Measurements on SnTe (Fm-3m) find a volume of 31.45 Å³/atom (diffraction). DFT (PBE) gives rocksalt SnTe a volume of 33.0 Å³ per atom. Measurements on CSi (F-43m) find a volume of 10.35 Å³/atom (diffraction). revPBE predicts that 3C-CSi has a volume of 10.5 Å³ per atom. r2SCAN+D3(BJ) predicts that SeTeW (Pnma) has a volume of 23.3 Å³ per atom. Experimentally, BaPbO3 (Imma) has a volume of 15.44 Å³/atom (diffraction). MACE-MPA-0 (machine-learned potential) predicts that barium lead oxide (BaPbO3) (Imma) has a volume of 16.4 Å³ per atom.